Computed values

| compound | symmetry | system | method | atomic volume [Å³ per atom] | experiment |
|---|---|---|---|---|---|
| ScCu2InO4 | C2/m | - | MACE-MPA-0 (machine-learned potential) | 14 | - |
| TiO | P42/mmc | at 10 GPa | DFT-LDA | 11 | TiO (Fm-3m) at ambient pressure: volume 9.11 Å³/atom (diffraction) |